With GGA-PBE, we obtain for TaVSe5 (space group No. 6) a volume of 33.0 Å^3/atom.

With GFN1-xTB (tight binding), we obtain for ordered Sn0.25Ge0.75 (space group No. 164) ((0001) in-plane biaxial strain of +1.6%) a volume of 26.8 Å^3/atom.

Calculations on ZrTi4N5 (space group R-3m) (+1.6% biaxial strain in the (10-10) plane) with GFN1-xTB (tight binding) yield a volume of 9.5 Å^3/atom.

With GGA-PBEsol, we obtain for Ti2HfCN2 (space group No. 44) a volume of 10.3 Å^3/atom.

Calculations on Li2InSn (space group No. 225) (external pressure of 4 GPa) with DFT-LDA yield a volume of 17.0 Å^3/atom.

Calculations on Gd6Tl23B (space group No. 225) with PBE+U yield a volume of 30.5 Å^3/atom.

Calculations on ordered Zr0.5Ti0.5Se2 (space group No. 115) with GGA-PBEsol yield a volume of 21.9 Å^3/atom. In the lab, Zr0.5Ti0.5Se2 (P2/m) shows a volume of 23.13 Å³/atom (diffraction).

With MACE-MPA-0 (machine-learned potential), we obtain for CoGe2NiSi4 (space group No. 6) a volume of 15.2 Å^3/atom.

Calculations on SnWO5 (space group No. 107) (external pressure of 8 GPa) with MACE-MPA-0 (machine-learned potential) yield a volume of 17.9 Å^3/atom.

With MACE-MPA-0 (machine-learned potential), we obtain for ordered Ge0.25Si0.75 (space group No. 156) (-0.8% uniaxial strain parallel to [0001]) a volume of 21.1 Å^3/atom.

With rigid-ion Morse (force field), we obtain for Sn3SiO8 (space group Pmmm) (+1% biaxial strain in the (010) plane) a volume of 11.2 Å^3/atom.

With GGA-PBEsol, we obtain for neodymium cuprate (Nd2CuO4) (space group No. 139) (+3% uniaxial strain parallel to [100]) a volume of 12.9 Å^3/atom. Experiment gives unstrained Nd2CuO4 (I4/mmm) a volume of 13.57 Å³/atom (293 K, diffraction).

With PET-OMat-S (machine-learned potential), we obtain for Zn4S2SeTe (space group No. 1) (P1 ordered phase, 54% dissimilar pairs) a volume of 23.2 Å^3/atom.

Calculations on ScNi5 (space group No. 191) ((10-10) in-plane biaxial strain of -1.2%) with GGA-PBE yield a volume of 12.7 Å^3/atom. In experiments on unstrained ScNi5 (P6/mmm), the volume is 12.34 Å³/atom (diffraction).

With GGA-PBEsol, we obtain for InGa3As3Bi (space group No. 38) a volume of 26.1 Å^3/atom.

Calculations on Ti2NI (space group No. 187) with PET-OMAD-S (machine-learned potential) yield a volume of 14.9 Å^3/atom.

With GGA-PBE, we obtain for PdNi3 (space group No. 123) (-3.6% uniaxial strain parallel to [110]) a volume of 12.0 Å^3/atom.

With GGA-PBE, we obtain for CaMgOS (space group No. 47) a volume of 19.0 Å^3/atom.

With SevenNet-l3i5 (machine-learned potential), we obtain for PbSnSSe (space group No. 123) a volume of 27.5 Å^3/atom.

With GFN1-xTB (tight binding), we obtain for In5P2As2Sb (space group No. 44) a volume of 28.5 Å^3/atom.

Calculations on Ba3ZnP2S (space group No. 123) with DFT-LDA yield a volume of 31.2 Å^3/atom.

Calculations on GaAlO3 (space group No. 31) with MACE-MPA-0 (machine-learned potential) yield a volume of 14.9 Å^3/atom.

With GGA-PBEsol, we obtain for HfSnO4 (space group No. 74) a volume of 15.1 Å^3/atom.

Calculations on NiAs-type PtSn (space group No. 194) with PET-OMAD-S (machine-learned potential) yield a volume of 20.0 Å^3/atom. In the lab, PtSn (P63/mmc) shows a volume of 19.78 Å³/atom (diffraction).